Simulation summary

Task: estimate the PET-OMAD-S+D3(BJ) (machine-learned potential) result for orthorhombic K<sub>2</sub>InGaH<sub>4</sub> [Amm2].
Answer: cell volume per atom 18 A^3/atom

Task: estimate the DFT (r2SCAN) result for orthorhombic Mg<sub>3</sub>ZnO<sub>4</sub> [Cmmm] (under an applied pressure of 6 GPa).
Answer: cell volume per atom 9 A^3/atom

Q: What does DFT (LDA) give for Ru2ZnAl3 [Cmmm]?
A: The cell volume per atom is 13 A^3/atom.

Q: What does DFT (r2SCAN) give for orthorhombic In<sub>3</sub>P<sub>2</sub>As [Pmn2<sub>1</sub>]?
A: The cell volume per atom is 27 A^3/atom.

Q: What does HSE12+SOC give for tetragonal Ti<sub>3</sub>Mo<sub>2</sub> [I4/mmm]?
A: The cell volume per atom is 16 A^3/atom.

Q: What does DFT (r2SCAN) give for monoclinic Zn<sub>5</sub>Se<sub>3</sub>STe [Cm] (biaxially strained by +1% in the (001) plane)?
A: The cell volume per atom is 23 A^3/atom.

Measurements on Lu2Si2O7 (C2/m) find a volume of 12.51 Å³/atom (293 K, diffraction).
Task: estimate the AM05 result for β-lutetium disilicate.
Answer: cell volume per atom 13 A^3/atom

Q: What does BEEF-vdW give for monoclinic LaIn<sub>2</sub>BiTe<sub>4</sub> [P2/m]?
A: The cell volume per atom is 38 A^3/atom.

Task: estimate the DFT (r2SCAN) result for tetragonal Sc<sub>3</sub>MgGa<sub>2</sub> [P4/mmm].
Answer: cell volume per atom 20 A^3/atom

Measurements on unstrained CuGaSe2 (I-42d) find a volume of 21.76 Å³/atom (293 K, diffraction).
Q: What does DFT-PBEsol give for chalcopyrite CGSe [I-42d] (biaxially strained by +1% in the (100) plane)?
A: The cell volume per atom is 22 A^3/atom.

Task: estimate the DFT (r2SCAN) result for Ti4GeC2Sb [P-6m2].
Answer: cell volume per atom 14 A^3/atom

As measured, unstrained SnS (Pnma) has a volume of 24.54 Å³/atom (diffraction).
Task: estimate the PET-OMat-S (machine-learned potential) result for alpha-stannous sulfide [Pnma] (biaxially strained by -1.2% in the (010) plane).
Answer: cell volume per atom 25 A^3/atom

Q: What does DFT (r2SCAN) give for rhombohedral TiVMo<sub>2</sub>O<sub>6</sub> [R3] (biaxially strained by +1.2% in the (0001) plane) (remark: doubtful)?
A: The cell volume per atom is 11 A^3/atom.

Task: estimate the PET-MAD-S 1.6 (machine-learned potential) result for hexagonal Zr<sub>3</sub>C<sub>2</sub>Si [P6<sub>3</sub>/mmc].
Answer: cell volume per atom 15 A^3/atom

Task: estimate the DFT-PBEsol result for orthorhombic Mg<sub>2</sub>GaPN<sub>4</sub> [Pmn2<sub>1</sub>] (biaxially strained by -0.8% in the (001) plane).
Answer: cell volume per atom 11 A^3/atom

Task: estimate the HSE03 result for AuCu2AsTe4 [I-42m].
Answer: cell volume per atom 28 A^3/atom